PBEsol run on AlB2-type ScB₂ finished: C13 = 77.27 GPa, C33 = 381.3 GPa, C44 = 194.4 GPa, Hill-averaged Poisson ratio = 0.122, speed of sound (longitudinal, polycrystalline) = 11.22 km/s, speed of sound (shear waves, polycrystal) = 7.357 km/s
LDA run on NaSnAs in P6₃mc, no. 186 finished: C44 = 14.72 GPa, Hill-averaged Poisson ratio = 0.255, speed of sound (longitudinal, polycrystalline) = 3.534 km/s, speed of sound (shear waves, polycrystal) = 2.028 km/s, Debye temperature (elastic) = 227.0 K
RPBE run on Pb2Si in Fm-3m finished: V/N = 31.5 Å³ per atom
PET-OMat-S (machine-learned potential) run on 2H-SiC, (0001) plane strained biaxially by +0.8% finished: lattice thermal conductivity (κxx + κyy + κzz)/3 at 300 K = 348.3 W/mK, in-plane (⊥ c) lattice thermal conductivity at 300 K = 364.3 W/mK, lattice thermal conductivity κL along c at 300 K = 316.3 W/mK, directionally averaged lattice thermal conductivity at 300 K without isotope scattering = 387.9 W/mK; vs expt.: SiC (6H, P63mc): thermal conductivity 4.9 W/(cm K) (single crystal, in the basal plane, 300 K, n-type, N impurity 1e17 per cm3, longitudinal heat flow); unstrained SiC (4H, P63mc): thermal conductivity 345 W/(m K) (single crystal, along c, 300 K, semi-insulating); unstrained SiC (phase not stated): thermal conductivity 490 W/(m K) (approximate)
WC run on Rb4IF3 in Pm-3m finished: calculated E_gap = 4.44 eV
optB88-vdW run on fluorite-type HgF₂ finished: calculated E_gap = 1.25 eV
PBE run on xenotime YPO₄ in I4₁/amd, no. 141 finished: heat of formation = -3.01 eV per atom
PBEsol run on calcite-type CdCO₃ finished: electron band mass = 0.58 mₑ
PBEsol run on B₄PN₃ in Cm, no. 8 finished: heat of formation = -0.66 eV per atom
EAM (force field) run on Pd in Fm3̄m, no. 225, (001) plane strained biaxially by +0.75% finished: total energy per atom referenced to zero strain = 0.714 meV/atom, mean in-plane stress σ∥ (positive = tensile) = 1.004 GPa
PET-OMAD-S (machine-learned potential) run on antifluorite Li₂O, (001) plane strained biaxially by -2% finished: lattice thermal conductivity (κxx + κyy + κzz)/3 at 300 K = 24.03 W/mK, in-plane (⊥ c) lattice thermal conductivity at 300 K = 23.47 W/mK, lattice thermal conductivity κL along c at 300 K = 25.16 W/mK, directionally averaged lattice thermal conductivity at 300 K without isotope scattering = 24.92 W/mK
PBEsol run on ZrCu₂In in Fm3̄m, no. 225 finished: V/N = 16.0 Å³ per atom; vs expt.: volume 16.15 Å³/atom (diffraction)
PBE+D3 run on ZnTe in F-43m, +3% uniaxial strain along [111] finished: electron band mass = 0.08 mₑ; vs expt.: unstrained ZnTe (F-43m): electron mass 0.13 m_e
PBEsol+D3(BJ) run on NaCl-type LuS finished: C44 = 23.80 GPa, direction-averaged ωp = 7.608 eV, direction-averaged ρλ = 8.972 10⁻¹⁶ Ω m², Hill-averaged Poisson ratio = 0.300, speed of sound (longitudinal, polycrystalline) = 4.560 km/s, speed of sound (shear waves, polycrystal) = 2.436 km/s
LAK run on HfAl₃ in Pm3̄m, no. 221, using the HfIr₃ cell parameters finished: electronic density of states near the Fermi level (within about 0.2 eV) = 0.403 states/eV per atom
MACE-MPA-0 (machine-learned potential) run on HfSiC₂ in R3m, no. 160, (0001) plane strained biaxially by +1.2% finished: V/N = 13.7 Å³ per atom
PBEsol run on Ag₃Sn in P3̄m1, no. 164 finished: e-ph resistivity at 300 K (I ∥ c) = 7.171 μΩ cm, electron-phonon interaction constant lambda = 0.406, mean free path le of conduction electrons at 300 K = 15.06 nm; vs expt.: Ag3Sn (Cu3Ti type (oP8), Pmmn): resistivity 12.5 μΩ cm
rSCAN run on rock salt TaC in Fm3̄m, no. 225 (remark: doubtful) finished: electronic density of states near the Fermi level (within about 0.4 eV) = 0.287 states/eV per atom
PBEsol run on IrSn₂ in Fm3̄m, no. 225 (remark: doubtful) finished: mean Fermi velocity ⟨vF⟩ = 7.581 10⁵ m/s
WC run on YScGaN₃ in P3m1, no. 156, using the YScInN₃ cell parameters finished: electron band mass = 0.39 mₑ
PBE run on zinc blende ZnSe, uniaxially strained by -1.6% along [001] finished: V/N = 24.1 Å³ per atom; vs expt.: unstrained ZnSe (F-43m): volume 22.76 Å³/atom (diffraction)
PBE run on cristobalite-type BAsO₄ (remark: doubtful) finished: hole eff. mass (directional harmonic avg.) = 3.982 mₑ
PBEsol run on B2 AuZn in Pm-3m, +0.5% uniaxial strain along [111] finished: wavenumber of the lowest-lying optical phonon at the Brillouin zone centre (negative if imaginary) = 139.1 cm⁻¹
RPBE run on RuCu₂Al in P3̄m1, no. 164 (remark: doubtful) finished: mean Fermi velocity ⟨vF⟩ = 3.040 10⁵ m/s
LDA (VWN) run on antifluorite Na₂S, under an applied pressure of 4 GPa finished: calculated E_gap = 2.68 eV
r2SCAN run on NiWMoAl in F4̄3m, no. 216 finished: speed of sound (longitudinal, polycrystalline) = 5.338 km/s, speed of sound (shear waves, polycrystal) = 2.417 km/s, Debye temperature (elastic) = 334.6 K
LDA run on purple plague (AuAl₂) in Fm3̄m, no. 225, (001) plane strained biaxially by -1% finished: electronic density of states near the Fermi level (within about 0.2 eV) = 0.299 states/eV per atom, mean Fermi velocity ⟨vF⟩ = 10.82 10⁵ m/s, total energy per atom referenced to zero strain = 1.380 meV/atom, mean in-plane stress σ∥ (positive = tensile) = -1.288 GPa
PET-OMAD-S (machine-learned potential) run on Hf2ZrC3 in I4/mmm (remark: without LO-TO splitting) finished: maximum zone-center phonon frequency (no LO-TO splitting) = 601 cm⁻¹
SCAN run on α-Ge (remark: doubtful: the gap is so narrow that the bands may be crossed or inverted) finished: calculated E_gap = 0.14 eV
MACE-MPA-0 (machine-learned potential) run on cubic ReO₃, under an applied pressure of 10 GPa (remark: without LO-TO splitting) finished: maximum zone-center phonon frequency (no LO-TO splitting) = 788 cm⁻¹
PBEsol run on CaZn₂As₂ in P3̄m1, no. 164, under an applied pressure of 2 GPa (remark: doubtful) finished: electron band mass = 0.22 mₑ
PBE run on TaNb2 in I4/mmm finished: wavenumber of the lowest-lying optical phonon at the Brillouin zone centre (negative if imaginary) = 148.2 cm⁻¹